## Li2NbPO6 (R3), on the lattice of Li2NbSbO6
optB88-vdW results
calculated band gap: 2.3 eV

## MgZn2O3 (Cm), +2.4% biaxial strain in the (100) plane
GGA-PBEsol results
volume: 12 Å³/atom

## tetragonal TiCrN₂ (P4/mmm, tetragonal), +1.2% uniaxial strain along [001]
MACE-MPA-0 (machine-learned potential) results
energy relative to the unstrained cell: 1.403 meV/atom
uniaxial stress, positive in tension: 4.133 GPa

## tetragonal Fe₂BaPSb (I4mm, tetragonal)
MACE-MPA-0 (machine-learned potential) results
shear modulus (Hill average): 43.34 GPa
Young's modulus (Hill average): 112.8 GPa
elastic constant C11: 145.2 GPa
elastic constant C12: 49.17 GPa
elastic constant C13: 83.97 GPa
elastic constant C33: 131.4 GPa

## trigonal ordered HfSe₀.₅Te₁.₅ (P3m1, trigonal)
LAK results
calculated band gap: 0.0 eV

## InSbS₃, 2D sheet
GGA-PBEsol results
electron affinity: 4.6 eV

## InGaP2 (P-4m2), on the lattice of InGaAs2
HSE06+D3(BJ) results
calculated smallest direct gap: 0.773 eV
experiment: unstrained Ga0.5In0.5P (alloy, F-43m): band gap = 1.9 eV (298 K, direct, random alloy (disordered Ga/In))

## rhombohedral ordered Sc₀.₅Ga₀.₅N (R3̄m, rhombohedral)
GGA-PBEsol results
volume: 10 Å³/atom

## trigonal Cd₂MgSeTe₂ (P3m1, trigonal)
GGA-PBE results
elastic constant C13: 25.04 GPa
elastic constant C33: 63.86 GPa
elastic constant C44: 11.77 GPa
Poisson's ratio (Hill average): 0.339
longitudinal speed of sound in a polycrystal: 3.387 km/s
transverse speed of sound in a polycrystal: 1.670 km/s

## tetragonal zircon VBiO₄ (I4₁/amd, tetragonal), at 12 GPa
PET-OMAD-S (machine-learned potential) results
volume: 13 Å³/atom
experiment: VBiO4 (I41/amd) at ambient pressure: volume = 14.63 Å³/atom (diffraction)

## tungstenite (WS₂) (P6₃/mmc, hexagonal)
LDA results
lowest optical phonon at the zone centre (negative if imaginary): 31.62 cm⁻¹

## SnTiSe4 (P-3m1), on the lattice of SnGeSe4
r²SCAN+D3(BJ) results
calculated band gap: 0.2 eV

## trigonal K₂BiAsSnS₆ (P3, trigonal), +3% biaxial strain in the (0001) plane
PET-OMat-S (machine-learned potential) results
volume: 29 Å³/atom

## monoclinic ordered NiGe₀.₅Si₀.₅ (P2₁, monoclinic), -0.8% biaxial strain in the (001) plane
GGA-PBEsol results
lattice constant a: 4.550 Å
lattice constant b: 4.489 Å
lattice constant c: 4.657 Å
density: 7.619 g/cm³
mean distance to the nearest neighbour: 2.355 Å
shortest distance from Ni to its first shell of neighbours: 2.329 Å

## monoclinic ordered GeS₀.₅Te₀.₅ (Cm, monoclinic), -1% biaxial strain in the (001) plane
PBE0 results
calculated band gap: 1.4 eV

## TiTaSi2 (R-3m)
GGA-PBEsol results
remark: without LO-TO splitting
top optical phonon: 396 cm-1

## orthorhombic FeLi₂O₂ (Immm, orthorhombic)
HSE results
largest spin moment on one atom: 1.737 μB

## orthorhombic TiZrHf₂O₈ (C222, orthorhombic), +1.5% biaxial strain in the (001) plane, other dimensions held
PET-MAD-S 1.6+D3(BJ) (machine-learned potential) results
energy relative to the unstrained cell: 7.002 meV/atom
mean in-plane stress, positive in tension: 5.451 GPa

## hexagonal MoC (P6₃/mmc, hexagonal), on the lattice of MoN
GGA-PBE results
density of states within about 0.4 eV of the Fermi level: 0.343 states/eV per atom

## α-MoSi2 (I4/mmm), +2% biaxial strain in the (110) plane
revPBE results
density of states within about 0.2 eV of the Fermi level: 0.095 states/eV per atom

## tetragonal Ni₂MnCo₂Ru₅ (P4/mmm, tetragonal), on the lattice of Fe5Co2MnNi2
GGA-PBEsol results
net moment: 0.5 μB/atom

## hexagonal Na₃Sb (P6₃/mmc, hexagonal), +2% uniaxial strain along [1-100]
GGA-PBEsol results
volume: 29 Å³/atom
experiment: unstrained Na3Sb (P63/mmc): volume = 29.48 Å³/atom (diffraction)

## hexagonal Pb₂Os₃La (P6/mmm, hexagonal)
PET-OMat-S (machine-learned potential) results
bulk modulus: 139 GPa

## double perovskite WCuSr₂O₆
WC results
remark: doubtful
volume: 12 Å³/atom
experiment: volume = 12.32 Å³/atom (diffraction)

## ZnSiN2 (R3m), at 9 GPa
PBE+D3(BJ) results
volume: 10 Å³/atom

## rhombohedral Al₂GaInO₆ (R3, rhombohedral)
GGA-PBE results
remark: doubtful
hole mass (harmonic mean over directions): 2.027 m_e

## AuAg (P-6m2)
GGA-PBEsol results
density of states at the Fermi level: 0.303 states/eV per atom
mean Fermi velocity: 12.30 10⁵ m/s

## HfTaNi6 (P-6m2)
r²SCAN+rVV10 results
volume: 12 Å³/atom

## AuCuV2Se4 (P-6m2)
PET-OMat-S (machine-learned potential) results
volume: 19 Å³/atom

## orthorhombic Zn₃CdSe₃Te (Pmm2, orthorhombic), +5.4% shear strain between [010] and [100]
PBE0@PBE results
calculated band gap: 2.3 eV

## rhombohedral FeBiO₃, -3% uniaxial strain along [1-100]
LDA results
calculated band gap: 0.9 eV

## AlB4N5 (R3m), -1% biaxial strain in the (10-10) plane
GFN1-xTB (tight binding) results
volume: 7 Å³/atom